DFT results

r2SCAN+rVV10 run on AcCl2F (P63/mmc, hexagonal) finished: lowest optical vibration at Γ = 28 cm⁻¹, highest vibration at Γ, with the longitudinal shift = 372 cm⁻¹
DFT-PBE run on ReW2B6 (Cmcm, orthorhombic), spin-restricted finished: energy of formation = -0.39 eV/atom
DFT-PBE run on Y2CI2 (P-3m1) finished: net moment = 0.00 μB/atom
DFT-PBEsol run on Li3ZnScS4 (Pm) finished: volume = 17.7 Å³/atom
DFT-r2SCAN run on PbCu2O4H2 (Cc, monoclinic) finished: energy of formation = -0.86 eV/atom
DFT-PBE run on beryllium fluoride (BeF2) (Imm2, orthorhombic) finished: energy of formation = -3.23 eV/atom; vs measured: BeF2 (phase not stated): formation enthalpy -3.5474 eV/atom (298 K)
DFT-HSE06 run on Hg2BaF6 (P-6, hexagonal) finished: calculated band gap = 3.92 eV
DFT-PBE run on PdP2O6 (I4122) finished: energy of formation = -1.64 eV/atom
HSEsol run on LaHTe (P63/mmc, hexagonal) finished: calculated band gap = 2.55 eV
r2SCAN+rVV10 run on strontium chloride (SrCl2) (P63mc, hexagonal) finished: density = 3.09 g/cm³, cohesive energy = 4.37 eV/atom; vs measured: SrCl2 (Fm-3m): cohesive energy 295.2 kcal/mol; SrCl2 (fluorite, Fm-3m): density 3.052 g/cm³ (300 K, X-ray)
DFT-r2SCAN run on Be3Co7B8 (P6/mmm, hexagonal) finished: net moment = 0.00 μB/atom
r2SCAN+rVV10 run on Be4Mn2C3 (P-3m1, trigonal) finished: largest atomic moment = 3.09 μB, magnetisation = 0.00 T, size of the spin polarisation at Fermi level = 0.0 %, lead of parallel spins over the best other order = -271 meV per magnetic atom
DFT-r2SCAN run on KCuMnS2 (Cccm) finished: energy of formation = -1.03 eV/atom
DFT-r2SCAN run on MnCuO3 (Cm, monoclinic) finished: volume = 9.2 Å³/atom
DFT-r2SCAN run on magnesium nitride (Mg3N2) (P-3m1, trigonal) finished: net moment = 0.00 μB/atom
DFT-PBE run on Cr3Ni3Cs4S8 (Cmm2, orthorhombic) finished: density = 3.87 g/cm³, cohesive energy = 3.77 eV/atom
r2SCAN+rVV10 run on Ni2Cs3I7 (Pmm2, orthorhombic) finished: calculated least direct gap = 1.55 eV
DFT-PBE run on PdMgLa2O6 (P21/c, monoclinic) finished: volume = 12.7 Å³/atom
DD-r2SCANH with spin-orbit coupling run on TiZrLi4O6 (C2, monoclinic) finished: excess of the least direct gap over the band gap by DD-r2SCANH = 0.07 eV
r2SCAN+U run on AlFe2O4 spinel (Fd-3m, cubic) finished: volume = 10.2 Å³/atom
DFT-PBE run on lead fluoride (PbF2) (P42/mnm, tetragonal) finished: density = 6.38 g/cm³, energy above competing phases = 48 meV/atom, cohesive energy = 4.08 eV/atom; vs measured: PbF2 (phase not stated): density 8.37 g/cm³ (given as specific gravity), cohesive energy 3.53 eV per atom
DFT-r2SCAN run on CuNiO5S (C2/c, monoclinic) finished: volume = 10.8 Å³/atom
DFT-HSE06 run on magnesium gallium selenide (MgGa2Se4) (I-4, tetragonal) finished: calculated least direct gap = 2.98 eV; vs measured: band gap 2.96 eV (defect chalcopyrite-like, tetragonal, powder, 300 K, UV-Vis-NIR diffuse reflectance)
r2SCAN+rVV10 run on Sr2GeWO6 (R3, rhombohedral) finished: volume = 15.1 Å³/atom
r2SCAN+rVV10 run on C2I (P2/c, monoclinic) finished: density = 4.31 g/cm³, cohesive energy = 5.59 eV/atom, states at Fermi level = 0.183 per eV per atom
DFT-r2SCAN run on ThCe (P4/nmm, tetragonal) finished: density = 10.27 g/cm³, energy above competing phases = 25 meV/atom, cohesive energy = 4.93 eV/atom, states at Fermi level = 1.84 per eV per atom
DFT-r2SCAN run on USbAs (P4/nmm, tetragonal) finished: density = 9.68 g/cm³, energy above competing phases = 23 meV/atom, cohesive energy = 4.40 eV/atom, states at Fermi level = 0.29 per eV per atom; vs measured: density 9.9 g/cm³ (Cu2Sb type, X-ray density, X-ray diffraction)
DFT-r2SCAN run on terbium hydroxide (Tb(OH)3) (P2/m, monoclinic) finished: volume = 13.5 Å³/atom; vs measured: Tb(OH)3 (P63/m): volume 8.86 Å³/atom (diffraction)
DFT-r2SCAN run on Si2As2Te (Imm2) finished: volume = 25.1 Å³/atom
r2SCAN+rVV10 run on Sn2K3O4F3 (I4/mmm, tetragonal) finished: volume = 14.6 Å³/atom
DFT-PBE run on Ag2KPS4 (I-42m, tetragonal) finished: density = 3.66 g/cm³, energy above competing phases = -23 meV/atom, cohesive energy = 3.19 eV/atom
DFT-PBE run on Rb3Au3As2 (R-3m) finished: net moment = 0.00 μB/atom